compound  space group  theory  result  observed
Cs2CrMoCl6  P-1  r2SCAN+U  formation energy per atom -1.67 eV atom⁻¹  -
magnesium ditelluride  P-42_1m  rev-vdW-DF2  density ρ 4.90 g cm⁻³; energy relative to the most stable decomposition products 131 meV/atom  -
KLi2CrF6  P4mm  HSE06 hybrid DFT  lowering of the HSE06 energy gap when all spins are set parallel 0.92 eV; FM-state bandgap (HSE06) 4.05 eV  -
LaBe2H7  P2_1/m  HSE06 hybrid DFT  calculated energy band gap 3.09 eV  -
YbBi2Te4  I4_1/amd  r2SCAN meta-GGA  density ρ 7.50 g cm⁻³; crystal binding energy relative to isolated atoms 2.86 eV atom⁻¹; N(EF) 0.62 per eV per atom  -
Na2C2O5  Imm2  HSE06 hybrid DFT  calculated energy band gap 6.78 eV  -
CuIrS3  P3m1  HSE06 hybrid DFT  calculated Eg (direct) 1.91 eV  -
Li3VO4  Pmn21  DFT (PBE)  calculated energy band gap 3.97 eV  optical gap 3.87 eV (single crystal, UV-visible transmission edge)
NiOsS4  P2_1/c  a test of r2SCAN's magnetic order (no splitting calculated)  mean AM spin splitting at the HSE06 level 0.000 eV  -
TaNb2Os4Ir  Pm  r2SCAN meta-GGA  formation energy per atom -0.29 eV atom⁻¹  -
La4PdO7  C2/m  r2SCAN+rVV10  net magnetization 0.00 Bohr magnetons per atom  -
Tl2Cd2Te3  Cmc21  r2SCAN meta-GGA  formation energy per atom -0.41 eV atom⁻¹  -